* ordered Ga0.5Al0.5P0.5Sb0.5 [P3m1]: PBEsol volume 24.5 Å³ per atom
* Sr2ZrRuO6 [I4/m]: PBEsol volume 12.8 Å³ per atom
* HfVN2 [P-6m2], -1.2% biaxial strain in the (0001) plane: PBEsol volume 9.7 Å³ per atom
* ZrCl4 [P2/c], at 8 GPa: PET-MAD-S 1.6+D3(BJ) (machine-learned potential) volume 21.4 Å³ per atom; vs measured: ZrCl4 (P2/c) at ambient pressure: volume 27.82 Å³/atom (diffraction)
* trigonal SbI3, +2% biaxial strain in the (0001) plane: PBE+D3(BJ) volume 41.4 Å³ per atom; vs measured: unstrained SbI3 (R-3): volume 42.20 Å³/atom (diffraction)
* LaRhAs [I41md], -1.5% uniaxial strain along [110]: PET-OMat-S (machine-learned potential) volume 22.2 Å³ per atom; vs measured: unstrained LaRhAs (I41md): volume 21.84 Å³/atom (diffraction)
* ordered In0.5Sc0.25Al0.25N [Cm], -2% uniaxial strain along [100]: AM05 volume 13.7 Å³ per atom
* Cs2LiMoF6 [Fm-3m]: PBEsol volume 15.8 Å³ per atom
* ordered SnS0.25Se0.5Te0.25 [Pmm2], +2% biaxial strain in the (001) plane: LDA volume 27.5 Å³ per atom
* Pb2ScNbO6 [Pmm2]: rev-vdW-DF2 volume 13.9 Å³ per atom
* LiMg2Mn3O8 [R3m], -3.6% biaxial strain in the (0001) plane: CHGNet 0.3.0 (machine-learned potential) volume 10.2 Å³ per atom
* Sc2MnS4 [Fd-3m]: PBE volume 21.3 Å³ per atom; vs measured: volume 21.30 Å³/atom (diffraction)